DFT results

ordered Cd0.75Zn0.25Se0.5Te0.5 [P3m1] by SevenNet-0 (machine-learned potential) (remark: without LO-TO splitting) → top optical phonon 193 cm⁻¹
ZrV2H4 [I41/a], +3.6% biaxial strain in the (110) plane, other dimensions held by DFT (PBE) → mean distance to the nearest neighbour 1.876 Å, shortest distance from H to its first shell of neighbours 1.834 Å, longest distance from H to its first shell of neighbours 2.203 Å
hcp Hf by MS2 → density of states within about 0.2 eV of the Fermi level 0.735 states/eV per atom, mean Fermi velocity 3.859 10⁵ m/s
NbAsO5 [P4/nmm], on the lattice of NbPO5 by HSE06@PBE → calculated smallest direct gap 6.005 eV
wurtzite BP by PBE0@PBE → calculated band gap 2.43 eV [experimental value: BP (adamantine, F-43m): band gap 2.0 eV (300 K)]
ZrNi4Zn [F-43m], +0.8% uniaxial strain along [001] by DFT (PBEsol) → density 8.694 g/cm³, mean distance to the nearest neighbour 2.480 Å, shortest distance from Zr to its first shell of neighbours 2.768 Å, longest distance from Zr to its first shell of neighbours 2.896 Å, mean transverse strain -0.265 %
MnFePtNi9 [P3m1], -1.6% biaxial strain in the (0001) plane by DFT (PBEsol) → density of states within about 0.4 eV of the Fermi level 1.114 states/eV per atom, spin polarisation near the Fermi level -34.48 %, largest spin moment on one atom 3.242 μB, energy relative to the unstrained cell 8.806 meV/atom, mean in-plane stress, positive in tension -8.215 GPa
ZrScInC [P-6m2] by DFT (r2SCAN) → volume 18.5 Å³ per atom
litharge (PbO) by optB88-vdW → elastic constant C13 17.37 GPa, elastic constant C33 20.84 GPa, elastic constant C44 14.46 GPa, Poisson's ratio (Hill average) 0.338
TaZrN2 [P3m1], at 3 GPa by optB88-vdW → volume 14.0 Å³ per atom
2H-MoTe2 [P63/mmc], +4.5% biaxial strain in the (0001) plane, other dimensions held by DFT (LDA) → energy relative to the unstrained cell 49.67 meV/atom, mean in-plane stress, positive in tension 6.536 GPa
Lu4GaNbO10 [Cc] by DFT (PBE) → energy of formation -3.02 eV per atom
RuFe2Pt [P4/mmm], on the lattice of RuFe2Ni by DFT (PBE) → net moment 1.41 μB per atom
ordered Sc0.5In0.5N [P4/mmm], -3% uniaxial strain along [110] by GW (G₀W₀@PBE) → calculated band gap 1.25 eV
EuCo9Si4 [I4/mcm] by PBE+U → net moment 0.14 μB per atom
Zn2CdTe3 [Cmc21] by Stillinger-Weber (force field) → bulk modulus 49 GPa
InGaAl2O6 [R3] by MACE-MPA-0 (machine-learned potential) → shear modulus (Hill average) 94.86 GPa, Young's modulus (Hill average) 244.9 GPa, elastic constant C11 357.0 GPa, elastic constant C12 149.7 GPa, elastic constant C13 108.6 GPa, elastic constant C33 319.2 GPa
Nd2SbO2 [I4/mmm], +2% biaxial strain in the (110) plane, other dimensions held by PET-OMat-S (machine-learned potential) → energy relative to the unstrained cell 8.270 meV/atom, mean in-plane stress, positive in tension 2.853 GPa
fcc Cu, at 7.5 GPa by rSCAN → density of states within about 0.2 eV of the Fermi level 0.276 states/eV per atom, mean Fermi velocity 11.69 10⁵ m/s
PtNiSi2 [Pmc21] by DFT (PBE) → lattice constant a 3.478 Å, lattice constant b 5.855 Å, lattice constant c 5.407 Å, density 9.350 g/cm³, mean distance to the nearest neighbour 2.338 Å, shortest distance from Pt to its first shell of neighbours 2.397 Å
CoGa2O4 [Fd-3m], +2% uniaxial strain along [110] by TASK (remark: doubtful: the result may have an error that comes from the set-up or the analysis) → hole mass (harmonic mean over directions) 3.835 m_e
Co3NiAl4 [R3] by CHGNet 0.3.0 (machine-learned potential) → volume 12.2 Å³ per atom
ordered SnS1.25Se0.75 [Cm], Cm order with 33% unlike pairs by r2SCAN+D3(BJ) → calculated smallest direct gap 1.147 eV [experimental value: SnS1.25Se0.75 (alloy, P-3m1): optical gap 1.71 eV (300 K, piezoreflectance)]
In2Ga2As3Sb [R3m], -1.5% uniaxial strain along [0001] by SevenNet-l3i5 (machine-learned potential) → energy relative to the unstrained cell 1.366 meV/atom, uniaxial stress, positive in tension -1.010 GPa